Calculated properties

| crystal | space group | case | method | theoretical band gap [eV] | experiment |
|---|---|---|---|---|---|
| ordered Ta0.5Nb1.5CN | P-6m2, No. 187 | - | SCAN | 0.00 | - |
| ordered Cu2ZrSe1.5S1.5 | Cm, No. 8 | -3% (001) biaxial strain | HSE06 | 1.02 | - |
| LaZrBiO6 | P312, No. 149 | - | WC | 1.93 | - |
| Ir5CuAl4 | P4/mmm | on the lattice of Ni5CuAl4 | HSE06 | 0.00 | - |
| TiPtSSe3 | Pm, No. 6 | - | HSE06+D3(BJ) | 0.21 | - |
| Hf5Cd | P4/mmm, No. 123 | +2% [100] uniaxial strain | r2SCAN+SOC | 0.00 | - |
| CaThBr6 | C2/m, No. 12 | - | r2SCAN+D4 | 4.18 | - |
| Ba4AsSe2Cl | P2/m, No. 10 | - | DSH | 1.65 | - |
| Pd2InF8 | C2/m, No. 12 | +1% [010] uniaxial strain | rMS-RPBEl | 0.00 | - |
| IrNi5 | Cmmm, No. 65 | -1.5% (010) biaxial strain | r²SCAN | 0.00 | - |
| NaScAg2Cl6 | R3, No. 146 | +1.5% (0001) biaxial strain | HSE06 | 4.45 | - |
| high-temperature hexagonal barium aluminum oxide | - | -1.5% [1-100] uniaxial strain | B3LYP+SOC | 5.92 | BaAl2O4 (P63): optical gap 6.5 eV (roughly, at 10 K, by ultraviolet excitation spectroscopy, on a powder) |
| YScSe2 | R-3m, No. 166 | - | HSE06 | 0.00 | - |
| ZrVAg | P4/nmm, No. 129 | at 2.5 GPa | PBEsol+DMFT | 0.00 | - |
| ordered Mg0.5Zn0.5O | P-6m2, No. 187 | - | HSE06 | 2.81 | Mg0.5Zn0.5O (alloy): band gap 4.5 eV (film, metastable solid solution) |
| RuPt2 | Immm, No. 71 | - | r²SCAN | 0.00 | - |